Calculations on NiWO4 (C2/m) with HSE06 hybrid DFT yield a theoretical energy gap of 4.72 eV. In the lab, NiWO4 (monoclinic wolframite, P2/c) shows a band gap of 3.0 eV (powder, 300 K, optical absorption). With r2SCAN meta-GGA, we obtain for Ag5ZnGa2 (Immm) a ⟨q_Bader⟩(Ag) of -0.15 e, a ⟨q_Bader⟩(Zn) of 0.31 e and a ⟨q_Bader⟩(Ga) of 0.23 e. With r2SCAN meta-GGA, we obtain for Ba2PtAu3 (Pmm2) an intensity reflection coefficient at 450 nm of 40 %, an intensity reflection coefficient at 550 nm of 38 %, an intensity reflection coefficient at 633 nm of 39 % and an intensity reflection coefficient at 650 nm of 39 %. Calculations on CoRh2Pt5 (Fmmm) with r2SCAN meta-GGA yield a ρλ along the worst axis of 8.15 ×10⁻¹⁶ Ω m² and a spin polarization of the current of 3 %. Calculations on CaZrFe2Si2C (Cm) with r2SCAN meta-GGA yield a largest magnetic moment from the spin density integrated over an atomic sphere of 1.50 Bohr magnetons. With r2SCAN meta-GGA, we obtain for Sr6CuZn5 (Cmmm) an average volume per atom of 28.8 Å³/atom. With r2SCAN+U, we obtain for SrCaV(PO4)2 (P-1) a ⟨q_Bader⟩(Sr) of 1.71 e, a ⟨q_Bader⟩(Ca) of 1.62 e, a ⟨q_Bader⟩(V) of 1.56 e, a ⟨q_Bader⟩(P) of 3.86 e and a ⟨q_Bader⟩(O) of -1.58 e. Calculations on K2YF6 (P-62m) with r2SCAN meta-GGA yield an average volume per atom of 14.9 Å³/atom.